First-principles data

## FeNbS₄ (space group P-6m2), ferromagnetic configuration
PBE results
calculated bandgap energy: 0.0 eV

## ordered Ba₀.₅Sr₀.₅Hf₀.₅Ti₀.₅O₃ (space group P4/nmm)
HSE06 results
calculated bandgap energy: 3.2 eV

## GaAlO3 (space group Cm), +2.25% biaxial strain in the (001) plane
mBJ results
calculated bandgap energy: 5.1 eV
experimental value: GaAlO3 (alloy, R-3c): band gap 6.45 eV (film, XPS energy-loss onset)

## LaAl₂Ge₂ (space group P-3m1), under biaxial strain of -1.5% in the (0001) plane
PBEsol results
calculated bandgap energy: 0.0 eV
experimental value: unstrained LaAl2Ge2 (P-3m1): band gap 0 eV (a metal, no gap)

## half-Heusler HfNiSi
HSE06 results
calculated bandgap energy: 0.9 eV

## PtCu₂Al₃ (space group Fmm2), P = 4.5 GPa
r2SCAN results
calculated bandgap energy: 0.0 eV

## LiHgAs3O6 (space group R3)
HSE06@PBE results
calculated bandgap energy: 3.4 eV

## FeCrGe (space group P63/mmc)
PBEsol results
calculated bandgap energy: 0.0 eV

## SrS (space group Fm-3m), on the lattice of SrSe
HSE06@PBE results
calculated bandgap energy: 3.7 eV
experimental value: unstrained SrS (Fm-3m): band gap 4.1 eV

## rutile magnesium fluoride (space group P4₂/mnm)
GW (G0W0 from PBE) results
calculated bandgap energy: 11.4 eV
experimental value: band gap 12.4 eV (reflectance)

## ordered W₀.₂₅Mo₀.₇₅N (space group P6₃mc), under biaxial strain of +1% in the (0001) plane
PBEsol results
calculated bandgap energy: 0.0 eV

## 2H-silicon
WC results
calculated bandgap energy: 0.3 eV
experimental value: band gap 1.2 eV (4-layer polytype, optical transmission)

## Ga₂InSb₂As (space group P3m1), P = 6 GPa
PBEsol results
calculated bandgap energy: 0.2 eV

## Ti₈C₅ (space group R-3m), under biaxial strain of -1.5% in the (0001) plane
PBE results
calculated bandgap energy: 0.0 eV

## NiCdO₄ (space group Imma), P = 3 GPa
LDA results
calculated bandgap energy: 0.0 eV

## nickel monoxide, nanosheet, +2.4% in-plane uniaxial strain perpendicular to the shortest lattice vector
RPBE results
calculated bandgap energy: 0.0 eV

## ordered MoS₁.₂₅Se₀.₇₅ (space group Cm), under biaxial strain of -2.4% in the (100) plane
HSE06@PBE results
calculated bandgap energy: 1.2 eV

## Ag₂PbSiO₄ (space group P-3m1), P = 4 GPa
r2SCAN results
calculated bandgap energy: 0.0 eV

## AsSbSeTe₂, nanosheet
HSEsol results
calculated bandgap energy: 0.9 eV

## Sr2ZrGeO6 (space group Amm2)
optB86b-vdW results
calculated bandgap energy: 2.4 eV

## ordered In₀.₂Ga₀.₆Al₀.₂Sb (space group Imm2)
PBE results
calculated bandgap energy: 0.0 eV

## HfO2 (space group Pca21), -0.5% uniaxial strain along [100]
PBE results
calculated bandgap energy: 4.3 eV
experimental value: unstrained HfO2 (amorphous): band gap 5.7 eV (electron energy loss spectroscopy)

## Hf₂PdPtGeSi (space group Pmm2)
GW (G0W0 from PBE) results
calculated bandgap energy: 1.0 eV

## Cs2PbGeBr6 (space group Fm-3m), on the lattice of Cs2PbGeCl6
r2SCAN results
calculated bandgap energy: 0.6 eV